Simulation summary

[GGA-PBE] BaLaGaO4 (space group I4mm), +3% [001] uniaxial strain: wavenumber of the lowest-lying optical phonon at the Brillouin zone centre (negative if imaginary) = 80.01 1/cm, ε∞ (isotropic average) = 4.734, zero-frequency electronic refractive index (directional average) = 2.176, birefringence Δn (ne − no) = 0.091
[GGA-PBE] PtGe (space group F-43m), lattice fixed to that of SnGe (remark: without LO-TO splitting): highest optical phonon frequency at Γ = 112 1/cm
[GGA-PBE] Sr2Bi2O4BrCl (space group Amm2), -2.25% equibiaxial strain in (001), other strain components zero: theoretical minimum vertical band gap = 3.436 eV
[PBE+D3(BJ)] HfZrCl8 (space group P-1): theoretical minimum vertical band gap = 3.627 eV
[HSE06@PBE] HfSn2SiO8 (space group Pmmm), under biaxial strain of +1% in the (001) plane: theoretical minimum vertical band gap = 3.378 eV
[GGA-PBEsol] Cu2PdH2 (space group I4/mmm): wavenumber of the lowest-lying optical phonon at the Brillouin zone centre (negative if imaginary) = 109.6 1/cm
[HSE06 hybrid DFT] Mn3O4 (space group I41/amd), under biaxial strain of +1% in the (100) plane (remark: not the ground state): maximum local spin moment = 4.018 μ_B; vs measured: unstrained Mn3O4 (hausmannite, I41/amd): ordered moment 3.17 μB (for Mn, 29 K, octahedral B' site)
[GGA-PBEsol] CrFeB8 (space group P2/m), under biaxial strain of -2.4% in the (001) plane: volume per atom = 7 Å^3/atom
[GGA-PBE] GeSe2 (space group P42/mnm): density of states within about 0.2 eV of the Fermi energy = 0.529 states/eV per atom
[PET-MAD-S 1.6 (machine-learned potential)] CsTe2O6 (space group R-3m), under biaxial strain of +1% in the (11-20) plane (remark: doubtful): volume per atom = 16 Å^3/atom; vs measured: unstrained CsTe2O6 (R-3m): volume 15.51 Å³/atom (110 K, diffraction)
[r2SCAN meta-GGA] Sc4In3YN8 (space group Pm), under biaxial strain of -0.8% in the (001) plane: volume per atom = 12 Å^3/atom
[PET-OMat-S (machine-learned potential)] CdZnMo2O8 (space group P2), under biaxial strain of +1.6% in the (100) plane: elastic strain energy = 3.345 meV per atom, mean biaxial stress (tension positive) = 2.672 GPa
[SevenNet-l3i5+D3(BJ) (machine-learned potential)] SrZn3O4 (space group R-3m): volume per atom = 11 Å^3/atom
[GGA-PBEsol] LaZrNO2 (space group Pmma) (remark: doubtful): mh* (harmonic average over directions) = 0.596 m_e
[GGA-PBE] cubic SrTiO3 (space group Pm-3m), lattice fixed to that of BaTiO3: wavenumber of the lowest-lying optical phonon at the Brillouin zone centre (negative if imaginary) = -266.2 1/cm
[PET-OMat-S (machine-learned potential)] Hf3GeO8 (space group Immm): volume per atom = 12 Å^3/atom
[PET-OMAD-S+D3(BJ) (machine-learned potential)] YAgO2 (space group P63/mmc), +3.6% biaxial strain in the (0001) plane, other dimensions held: elastic strain energy = 29.10 meV per atom, mean biaxial stress (tension positive) = 7.581 GPa
[PET-MAD-S 1.6+D3(BJ) (machine-learned potential)] HfCl4 (space group P2/c), -1% [001] uniaxial strain: volume per atom = 27 Å^3/atom; vs measured: unstrained HfCl4 (P2/c): volume 27.35 Å³/atom (diffraction)
[GGA-PBEsol] TaNbP2 (space group P-6m2), +2.25% equibiaxial strain in (0001), other strain components zero: theoretical E_gap = 0.0 eV
[PBEsol+D3] NaCl-type CsF, under biaxial strain of +1% in the (001) plane: elastic strain energy = 0.924 meV per atom, mean biaxial stress (tension positive) = 0.593 GPa
[r2SCAN meta-GGA] ReO3-type AlF3: volume per atom = 12 Å^3/atom; vs measured: AlF3 (R-3c): volume 10.92 Å³/atom (diffraction)
[r2SCAN meta-GGA] YScAlN3 (space group Imm2), +1.2% [001] uniaxial strain: mh* (harmonic average over directions) = 0.401 m_e, elastic strain energy = 1.857 meV per atom, uniaxial stress σ (positive in tension) = 4.403 GPa
[MACE-MPA-0 (machine-learned potential)] GdNbO4 (space group I41/amd): E_f = -3.2 eV atom⁻¹
[GGA-PBE] VCoSi (space group F-43m): theoretical minimum vertical band gap = 1.034 eV